First-principles data

According to vdW-DF3-opt2, monoclinic CaSi2O5 has an atomic volume of 10 Å³ per atom. When it is measured, the volume is 10.00 Å³/atom (diffraction).